PET-OMat-S (machine-learned potential) gives CdLiCsTe2 (I-4m2, No. 119) a ΔEf of -0.92 eV atom⁻¹.
DFT-PBEsol predicts that TiAg2MgS4 (I-4, No. 82) has a B0 of 65 GPa.
In the lab, In2Ag (I4/mcm) at ambient pressure shows a volume of 22.17 Å³/atom (diffraction). HISS gives φ-In2Ag (I4/mcm, No. 140) (at 0.5 GPa) a volume per atom of 22.2 Å³/atom.
MACE-MPA-0 (machine-learned potential) gives PtRh2Hf (P4/mmm, No. 123) (on the lattice of HfRh2Ni) a lowest Γ-point phonon frequency excluding acoustic modes (imaginary reported as negative) of 126.8 cm^-1.
vdW-DF3-opt1 gives CsHF (C2/m, No. 12) a volume per atom of 21.6 Å³/atom.
PET-OMat-S (machine-learned potential) predicts that NiPt3Mo2 (P-6m2, No. 187) has a single-crystal elastic constant C44 of 83.36 GPa, a Poisson's ratio (Hill) of 0.370, a longitudinal wave velocity of the polycrystalline aggregate of 4.477 km/s, a S-wave velocity of the polycrystalline material of 2.031 km/s and a Debye temperature from elastic wave velocities of 277.3 K.
GFN1-xTB (tight binding) gives Ga4InAs2P3 (R3m, No. 160) a G_VRH of 33.60 GPa, a VRH-averaged elastic modulus E of 86.24 GPa, a single-crystal elastic constant C11 of 114.8 GPa, a single-crystal elastic constant C12 of 43.55 GPa, a single-crystal elastic constant C13 of 37.72 GPa and a single-crystal elastic constant C33 of 129.8 GPa.
HSEsol predicts that Sn3Cu2La (P6/mmm, No. 191) (on the lattice of LaCu2Ga3) (remark: without LO-TO splitting) has an ω_max(Γ) of 356 cm^-1.
DFT (r2SCAN) gives Mo3NbCN3 (P3m1, No. 156) a theoretical energy gap of 0.00 eV.
EAM (force field) gives Mo4Ta (R-3m, No. 166) (remark: without LO-TO splitting) an ω_max(Γ) of 254 cm^-1.
DFT (r2SCAN) gives Cd2SnGeP4 (I-4) (+2.4% biaxial strain in the (100) plane) an E_strained − E_unstrained of 7.991 meV per atom and an average in-plane stress (σxx + σyy)/2 (tensile > 0) of 2.172 GPa.
PET-OMAD-S (machine-learned potential) predicts that CdHg3Zn2Se6 (Cm) has a B0 of 53 GPa.
hybrid DFT (HSE06) gives InScSe2 (P63/mmc, No. 194) (-1% biaxial strain in the (0001) plane) a lowest Γ-point phonon frequency excluding acoustic modes (imaginary reported as negative) of 36.24 cm^-1.
HISS predicts that InGa5B2Sb8 (R3m) (-3% uniaxial strain along [11-20], other dimensions held) has a theoretical energy gap of 0.00 eV.
DFT (r2SCAN) gives Zn2Sc2Ba (Cmmm, No. 65) a mean density of states in a window of roughly ±0.2 eV centred on EF of 1.180 states/eV per atom.
GW (G0W0 from r2SCAN) gives CsI2 (C2/m, No. 12) a theoretical energy gap of 3.28 eV.
DFT-PBEsol predicts that GaB2NAs2 (P3m1) (remark: without LO-TO splitting) has an ω_max(Γ) of 911 cm^-1.
rigid-ion Morse (force field) predicts that ordered Mg0.25Zn0.75O (P-43m, No. 215) has a ΔH_mix relative to ZnO (F-43m) and MgO (F-43m) of -0.140 meV per atom.
GAM gives Cd4PbTe5 (Imm2, No. 44) a ΔEf of -0.35 eV atom⁻¹.
DFT-PBEsol predicts that Sn2Au2CaSr (P-3m1, No. 164) has a B0 of 58 GPa.
DFT (r2SCAN) predicts that ordered SrTe0.2Se0.8 (I4/mmm, No. 139) (at 1 GPa) has a theoretical minimum direct band gap of 2.345 eV.
PET-OMAD-S (machine-learned potential) gives SrAgZnGa2 (I-4m2) a lowest Γ-point phonon frequency excluding acoustic modes (imaginary reported as negative) of 51.92 cm^-1.
PBEsol on HSE06 bands+SOC gives IrZrLiSi (F-43m, No. 216) a direction-averaged μe at 300 K of 178.9 cm² V⁻¹ s⁻¹ and a Tr(μh)/3 at T = 300 K of 57.93 cm² V⁻¹ s⁻¹.
r2SCAN+rVV10 predicts that Mn2AlPd9 (P-3m1) has a mean density of states in a window of roughly ±0.4 eV centred on EF of 0.729 states/eV per atom, a spin polarization near the Fermi level of -10.30 %, a max. atomic spin moment ms of 4.219 μB and a ΔH_mix relative to MnPd3 (Pm-3m) and AlPd3 (Pm-3m) of 1.043 meV per atom.